Calculated properties

With MGGAC, we obtain for monoclinic magnesium tungstate a theoretical widest gap near the Fermi level of 3.897 eV and a theoretical gap between filled and empty levels of 3.897 eV. Experiment gives it a band gap of 4.06 eV (wolframite, direct, optical absorption). With HSE06+D3, we obtain for a neutral V_S center (site 1 of 2) in AuSbS₂ in No. 2 (32-atom cell) a theoretical widest gap near the Fermi level of 1.452 eV and a theoretical gap between filled and empty levels of 1.452 eV. Calculations on O substituting for F in rutile MgF2 in P42/mnm (6.25% O) with HISS yield a theoretical widest gap near the Fermi level of 6.003 eV, a theoretical gap between filled and empty levels of 6.003 eV, a net spin moment of the cell of 1 μB and a largest spin moment on one atom of 0.811 μB. Experimentally, undoped MgF2 (P42/mnm) has a band gap of 12.2 eV. With hybrid DFT (HSE06), we obtain for Mn substituting for Si (site 2 of 3) in Ge5Si3 in Pm (1 in 24) a theoretical widest gap near the Fermi level of 0.308 eV and a largest spin moment on one atom of 4.179 μB. Calculations on a Sb_Te center (4-fold site) in BaMgTe₂O₇ in No. 40 (1 in 12) with r2SCAN+D3(BJ)-ATM (remark: doubtful) yield a theoretical widest gap near the Fermi level of 1.643 eV. Calculations on vanadium at the S position in KCrS₂O₈ in No. 147 (1 in 6) with DFT (r2SCAN) yield a theoretical widest gap near the Fermi level of 2.617 eV and a theoretical gap between filled and empty levels of 0.125 eV. With DFT-PBEsol, we obtain for a neutral V_Al center (site 1 of 4) in ScAl₂N₃ in No. 156 (48-atom cell) a theoretical widest gap near the Fermi level of 2.167 eV and a theoretical gap between filled and empty levels of 0.000 eV. Calculations on a neutral V_Te center (site 5 of 5) in Bi₃SbSTe₅ in No. 8 (30-atom cell) with r2SCAN+D3(BJ) yield a theoretical widest gap near the Fermi level of 0.551 eV and a theoretical gap between filled and empty levels of 0.551 eV. With AK13, we obtain for Li substituting for Al in ScAlO3 perovskite in Pnma (1 in 8) a theoretical widest gap near the Fermi level of 4.774 eV and a theoretical gap between filled and empty levels of 0.000 eV. With DD-r2SCANH, we obtain for a Se_S center (next to 3 Cu and 1 Si) in Cu₂SiS₃ in No. 8 (1 in 18) a theoretical widest gap near the Fermi level of 2.448 eV and a theoretical gap between filled and empty levels of 2.448 eV. Measurements on undoped Cu2SiS3 (Cc) find a band gap of 2.56 eV (powder). With r2SCANh, we obtain for S substituting for O (next to 4 Cd) in MgCd4O5 in I-4 (1 in 20) a theoretical widest gap near the Fermi level of 1.378 eV and a theoretical gap between filled and empty levels of 1.378 eV. Calculations on an As_Te center in Rb₂KTeH in No. 123 (1 in 8) with HISS (remark: doubtful) yield a theoretical widest gap near the Fermi level of 1.565 eV. Calculations on a neutral F vacancy in PbB2O3F2 in P31m (24-atom cell) with r2SCAN50 yield a theoretical widest gap near the Fermi level of 5.411 eV, a theoretical gap between filled and empty levels of 2.893 eV, a net spin moment of the cell of 1 μB and a largest spin moment on one atom of 0.083 μB. Calculations on HfZrS₄ in No. 15 with HSE06+D3(BJ) yield a theoretical widest gap near the Fermi level of 1.735 eV and a theoretical gap between filled and empty levels of 1.735 eV. Calculations on SrLuCuSe₃ in No. 63 with vdW-DF2 yield a theoretical widest gap near the Fermi level of 1.202 eV and a theoretical gap between filled and empty levels of 1.202 eV. With hybrid DFT (HSE06), we obtain for Cl substituting for Te in MgHgTe2 in I-42d (1 in 20) a theoretical widest gap near the Fermi level of 1.540 eV and a theoretical gap between filled and empty levels of 0.000 eV. Calculations on RbKBrI in P4/mmm with hybrid DFT (HSE06) yield a theoretical widest gap near the Fermi level of 5.207 eV and a theoretical gap between filled and empty levels of 5.207 eV. Calculations on KGaSe2 in C2/c with hybrid DFT (HSE06) yield a theoretical widest gap near the Fermi level of 3.384 eV and a theoretical gap between filled and empty levels of 3.384 eV. With WC, we obtain for Na₂PdH₄ in No. 139 a theoretical widest gap near the Fermi level of 2.178 eV and a theoretical gap between filled and empty levels of 2.178 eV. With hybrid DFT (HSE06), we obtain for a neutral V_Te center (site 5 of 5) in Cd₄Hg₃Se₂Te₅ in No. 1 (28-atom cell) a theoretical widest gap near the Fermi level of 1.236 eV and a theoretical gap between filled and empty levels of 1.236 eV. With DSH, we obtain for a Sb_Cu center in CuCNS in No. 186 (1 in 8) a theoretical widest gap near the Fermi level of 2.282 eV and a theoretical gap between filled and empty levels of 2.282 eV. Experiment gives undoped CuCNS (P63mc) a band gap of 3.6 eV. With hybrid DFT (HSE06), we obtain for a Sc_Nb center (6-fold site) in NbSeO₅ in No. 1 (1 in 4) a theoretical widest gap near the Fermi level of 4.131 eV and a theoretical gap between filled and empty levels of 4.131 eV. Calculations on HgZn3Te4 in Pmm2 with hybrid DFT (HSE06) yield a theoretical widest gap near the Fermi level of 1.466 eV and a theoretical gap between filled and empty levels of 1.466 eV. With DFT-PBEsol, we obtain for a neutral V_O center (site 2 of 5) in CdZn₇O₈ in No. 25 (32-atom cell) a theoretical widest gap near the Fermi level of 0.606 eV and a theoretical gap between filled and empty levels of 0.606 eV.